Computed values

| crystal | symmetry | case | functional | remark | result | measured |
|---|---|---|---|---|---|---|
| Ba2ZrSnSe6 | P4/mmm | - | RPBE | doubtful: it includes the strain energy of another functional's geometry | heat of formation -1.1 eV per atom | - |
| YTaO4 (yttrium orthotantalate) | P-4m2 | - | r²SCAN | - | orientationally averaged effective hole mass (harmonic average) 1.373 mₑ | - |
| Sr3ZrHfTiO9 | Amm2 | - | revPBE | - | calculated direct band gap 2.913 eV | - |
| Cs2MnNiI6 | P-3m1 | - | PET-OMat-S (machine-learned potential) | - | second-order elastic constant C11 15.82 GPa; second-order elastic constant C12 7.46 GPa; second-order elastic constant C13 3.67 GPa; second-order elastic constant C33 28.96 GPa; second-order elastic constant C44 -0.99 GPa | - |
| bcc elemental bismuth | - | - | r²SCAN | - | mean atomic volume 31 Å3/atom | Bi (R-3m): volume 35.38 Å³/atom (diffraction) |
| α-Al2S3 | P61 | -1% biaxial strain in the (0001) plane | PBE | - | lowest zone-centre optic mode frequency (negative when imaginary) 55.81 cm^-1; mean high-frequency relative permittivity 4.963 | - |
| BaNi2GeSi | I4mm | - | PET-OMat-S (machine-learned potential) | - | heat of formation -0.5 eV per atom | - |
| Hf4AgZnAl6 | C2/m | - | MACE-MPA-0 (machine-learned potential) | - | bulk modulus B 138 GPa | - |
| ScAl3O6 | R-3 | - | PBEsol | - | mean atomic volume 10 Å3/atom | - |
| Hg2Zn6S7Se | P3m1 | +2% (11-20) biaxial strain, out-of-plane dimension fixed | SevenNet-0 (machine-learned potential) | - | E(ε) − E(0) 7.465 meV/atom; avg. in-plane stress (+ = tension) 2.564 GPa | - |
| Tl4Ga4SSe7 | P3m1 | - | r2SCAN+D3(BJ) | - | ρ_calc 6.419 g/cm3; mean nearest-neighbor separation 2.566 Å; cell length a 3.900 Å; c-axis length 33.02 Å; mean bond length between the Tl site and its 4 nearest neighbours 2.709 Å | - |
| In2GaAl2P5 | R3m | - | HSEsol | - | calculated direct band gap 1.902 eV | - |
| HfMoS4 | P-6m2 | - | PBE+D3(BJ) | doubtful | average DOS within approximately ±0.2 eV of the Fermi level 0.139 states/eV per atom | - |
| GeSi11 | Cm | -0.8% biaxial strain in the (001) plane | MACE-MPA-0 (machine-learned potential) | - | mean atomic volume 21 Å3/atom | - |
| Sr4Ga2PN | Amm2 | - | r²SCAN | - | calculated electronic band gap 0.0 eV | - |
| YSc2In2N5 | R3m | R3m ordering, 12% unlike pairs | PET-OMat-S (machine-learned potential) | - | heat of formation -1.0 eV per atom | - |
| KYF4 (potassium yttrium tetrafluoride) | R-3m | - | SevenNet-0 (machine-learned potential) | - | second-order elastic constant C44 25.09 GPa; Poisson's ratio (Voigt–Reuss–Hill average) 0.280; longitudinal sound velocity vl (polycrystalline) 5.019 km/s; vt (polycrystal) 2.776 km/s; θD from the mean sound velocity 362.0 K | - |
| ferroelectric LiNbO3 | R3c | +3% biaxial strain in the (11-20) plane | PBEsol | - | strain perpendicular to the (11-20) plane -1.815 % | - |
| Al3As2Sb | I-4m2 | - | r²SCAN | - | orientationally averaged effective hole mass (harmonic average) 0.245 mₑ | - |
| HfTa2NbN4 | P3m1 | P3m1 order with 20% unlike pairs | PBEsol | - | average DOS within approximately ±0.4 eV of the Fermi level 0.227 states/eV per atom | - |
| CuO (copper monoxide) | Fm-3m | - | PBE | - | ρ_calc 6.899 g/cm3; mean nearest-neighbor separation 2.123 Å; cell length a 4.247 Å; mean bond length between the Cu site and its 6 nearest neighbours 2.123 Å | CuO (tenorite, C2/c): density 6.509 g/cm³ (299 K, X-ray density) |
| CoNiSb6 | C2/m | (001) in-plane biaxial strain of +2% | PBEsol | - | mean atomic volume 24 Å3/atom | - |
| Ba2SrTi3O9 | P4/mmm | - | PBE | - | heat of formation -3.1 eV per atom | - |
| VMoN2 | P63/mmc | on the lattice of MnMoN2 | HSE06 | - | calculated electronic band gap 0.0 eV | - |